GFN1-xTB (tight binding) predicts that Ge$_{3}$C (P$\bar{3}$m1) has a Θ$_{D}$ (elastic) of 316.1 K.

SevenNet-0 (machine-learned potential) gives WAuSe4 (P2/m) (remark: doubtful: it relaxed to a cell whose proportions differ from the given one's by over 8%) a Θ$_{D}$ (elastic) of 131.1 K.

PET-MAD-S 1.6 (machine-learned potential) predicts that MgCd3S2Te2 (Amm2) has a Θ$_{D}$ (elastic) of 193.5 K.

DFT-PBEsol gives ScZnAlO$_{4}$ (Imma) a Θ$_{D}$ (elastic) of 659.9 K.

PET-OMat-S (machine-learned potential) predicts that SrSi$_{2}$ (P$\bar{3}$m1) has a Θ$_{D}$ (elastic) of 387.2 K. Measurements on SrSi2 (P4332) find a Debye temperature of 380 K (polycrystal, from elastic constants, quoted from Hashimoto et al.).

DFT-PBEsol predicts that Cu3NbS2Te2 (Cmm2) has a Θ$_{D}$ (elastic) of 254.6 K.

DFT-PBEsol predicts that Au$_{2}$CdSiSe$_{3}$Te (Cm) has a Θ$_{D}$ (elastic) of 159.1 K.

DFT-PBEsol gives ZrHf$_{2}$Ru (P4mm) a Θ$_{D}$ (elastic) of 293.7 K.

DFT-PBEsol gives ordered InP$_{0.75}$Sb$_{0.25}$ (Amm2) a Θ$_{D}$ (elastic) of 256.2 K.

SG4 predicts that KYTe$_{2}$ (P$\bar{3}$m1) has a Θ$_{D}$ (elastic) of 194.8 K.

DFT-PBEsol predicts that NaCd$_{2}$GaO$_{4}$ (I$\bar{4}$2m) has a Θ$_{D}$ (elastic) of 270.6 K.

MACE-MPA-0 (machine-learned potential) gives Mn$_{3}$WB$_{8}$ (Fmmm) a Θ$_{D}$ (elastic) of 747.7 K.

DFT-PBEsol gives ordered Sn$_{0.2}$Si$_{0.8}$C (I$\bar{4}$m2) a Θ$_{D}$ (elastic) of 879.8 K.

DFT-PBEsol gives Na$_{2}$LiTaO$_{4}$ (Cm) a Θ$_{D}$ (elastic) of 371.5 K.

DFT (LDA) predicts that Pb3SnO6 (R-3) has a Θ$_{D}$ (elastic) of 327.9 K.

DFT-PBEsol predicts that Ti$_{2}$Ni$_{2}$InBi (I$\bar{4}$2d) has a Θ$_{D}$ (elastic) of 346.9 K.